DFT results

Task: estimate the BEEF-vdW result for ScNiAs (P-62m) (compare: structure).
Answer: E_f (BEEF-vdW) -0.946 eV atom⁻¹, σ(ΔEf) over the BEEF-vdW ensemble 0.129 eV atom⁻¹, uncertainty in the energy above the trial's reported lower-energy polymorph 5 meV/atom and ensemble probability of being more stable than the lower-energy structure reported in its trial 0.0 %

Task: estimate the HSEsol result for YInSe2 (yttrium indium selenide) (Amm2).
Answer: calculated Eg 0.30 eV

As measured, Tl2WO4 (phase not stated) has a formation enthalpy of -1.716 eV/atom (298 K).
Task: estimate the DFT-r2SCAN result for thallous tungstate (Fd-3m).
Answer: E_form -1.72 eV atom⁻¹

Q: What does DFT-r2SCAN give for CaPt4B (calcium platinum boride) (P6/mmm)?
A: The E_form is -0.72 eV atom⁻¹.

Q: What does r2SCAN+U give for La2AlCrO6 (lanthanum aluminum chromium oxide) (R-3)?
A: The V/N is 11.3 A^3/atom.

Q: What does the RPA on the volume (on PBE's orbitals) give for Tl2Mg(CO3)2 (R-3m)?
A: The RPA equilibrium volume is 14.10 A^3/atom.

Q: What does HSE06+D3 give for SrBrCl (P3m1)?
A: The V/N is 32.6 A^3/atom.

In the lab, CsAgBr2 (Cmcm) shows a volume of 33.86 Å³/atom (diffraction).
Task: estimate the r2SCAN+rVV10 result for CsAgBr2 (cesium silver bromide) (Cmcm).
Answer: V/N 33.1 A^3/atom